Simulation summary

According to SOGGA, Mg3Cu4Sn (space group I4/mmm, #139) has a volume of 15 Å³ per atom.
At the PET-MAD-S 1.6 (machine-learned potential) level, GeBi2Se2Te2 (space group R-3m, #166) (external pressure of 6 GPa) shows a volume of 26 Å³ per atom.
According to DFT-LDA, LiTiPt2 (space group P4/mmm, #123) has a volume of 14 Å³ per atom.
According to EAM (force field), Au8Ag (space group I4/mmm, #139) has a volume of 17 Å³ per atom.
At the DFT (PBEsol) level, CuB2GeO6 (space group R-3) shows a volume of 9 Å³ per atom.
According to rVV10, C4Cl6Ge2O4Ru (space group P2_1/c, #14) (external pressure of 4 GPa) has a volume of 18 Å³ per atom. In the lab, C4Cl6Ge2O4Ru (P21/c) at ambient pressure shows a volume of 22.58 Å³/atom (diffraction).
According to PET-OMat-S (machine-learned potential), rhombohedral potassium niobium oxide (space group R3m, #160) (biaxially strained by -1% in the (10-10) plane) has a volume of 14 Å³ per atom. When unstrained KNbO3 (P4mm) is measured, the volume is 12.98 Å³/atom (diffraction).
At the PET-OMat-S (machine-learned potential) level, YCo2P2 (space group P4/nmm) shows a volume of 14 Å³ per atom.
According to DFT (PBEsol), OsSnPb (space group Ima2, #46) has a volume of 20 Å³ per atom.
According to DFT-LDA, tetragonal strontium hafnate (space group I4/mcm, #140) has a volume of 13 Å³ per atom.
According to PET-OMAD-S (machine-learned potential), CsRb3Cu2Sn2 (space group Pm, #6) has a volume of 38 Å³ per atom.
According to DFT (r2SCAN), BaGa4O7 (space group Pmn2_1, #31) (biaxially strained by +1% in the (001) plane) has a volume of 15 Å³ per atom.
At the hybrid DFT (HSE06) level, FeSbO4 (space group I41md) shows a volume of 11 Å³ per atom.
According to DFT (PBEsol), CaRuCuSi2 (space group I-4m2, #119) (biaxially strained by -0.5% in the (001) plane) has a volume of 16 Å³ per atom.
According to N12, B20 iron monosilicide (biaxially strained by -1.5% in the (110) plane) has a volume of 11 Å³ per atom.
At the DFT (r2SCAN) level, KH2PO4 (space group Fdd2) shows a volume of 12 Å³ per atom. Experimentally, KH2PO4 (Fdd2) has a volume of 11.85 Å³/atom (diffraction).
According to DFT (PBEsol), V6IrCo (space group I4/mmm, #139) has a volume of 13 Å³ per atom.
According to DFT (PBEsol), Ni3Zn (space group I4/mmm, #139) has a volume of 11 Å³ per atom.
According to PET-MAD-S 1.6 (machine-learned potential), CaAu5Si2 (space group Immm, #71) has a volume of 19 Å³ per atom.
At the DFT (r2SCAN) level, TiAl4 (space group I4/m, #87) shows a volume of 16 Å³ per atom.
According to optPBE-vdW, MgSn3PbSe5 (space group Cm, #8) has a volume of 28 Å³ per atom.
According to DFT (r2SCAN), Ag4In4Se5S3 (space group P1, #1) has a volume of 27 Å³ per atom.
At the r2SCAN+D3(BJ) level, Ga4TeSe3 (space group Cm) shows a volume of 26 Å³ per atom.
According to DFT (PBEsol), Rh5Pt4 (space group I4/mmm) (-0.75% uniaxial strain along [110]) has a volume of 14 Å³ per atom.